Formula; Space group; Case; lab value; Theory; Remark; Atomic volume [Å3/atom]
Cu4SnSb10 (copper tin antimonide); R3m; -; -; r2SCAN meta-GGA; -; 31.9
In2SnSb (indium tin antimonide); R3m; -; -; GGA-PBEsol; -; 28.5
Y6As2PSb3; C2/m; -; -; HSE06 hybrid DFT; -; 26.7
Ba3InO (barium indium oxide); Pm-3m; -; -; GGA-PBEsol; -; 31.8
SnSi4C; Imm2; P = 12 GPa; -; PET-OMat-S (machine-learned potential); -; 16.9
ordered Ga0.25Al0.75P0.5Sb0.5; R3m; -; -; PET-MAD-S 1.6 (machine-learned potential); -; 24.7
Mo2S2SeTe; Cm; -2% biaxial strain in the (100) plane; -; HSE06+D3(BJ); -; 18.0
BaAg2Se2 (barium silver selenide); P-3m1; -; -; r2SCAN meta-GGA; -; 26.7
NdHI2; P6_3/mmc; -; -; rVV10; -; 28.6
MgYZn4 intermetallic; Immm; -; -; GGA-PBEsol; -; 18.1
ordered CdS0.2Se0.4Te0.4; R3m; -; -; r2SCAN meta-GGA; -; 24.4
BaTeSe2; P4mm; +2% isotropic strain within the (001) plane; -; r2SCAN meta-GGA; -; 32.9
Mn3Ge; I4/mmm; -0.5% biaxial strain in the (100) plane; -; GGA-PBEsol; not the ground state; 11.5
TiRh2Al3 intermetallic; P4/mmm; -0.75% isotropic strain within the (001) plane; -; HSE06 hybrid DFT; -; 14.0
stibnite (Sb2S3); -; +1.5% isotropic strain within the (001) plane; unstrained Sb2S3 (Pnma): volume 24.16 Å³/atom (diffraction); r²SCAN+D4; -; 25.3
TiGe (titanium germanide); Immm; -; -; GGA-PBEsol; -; 16.2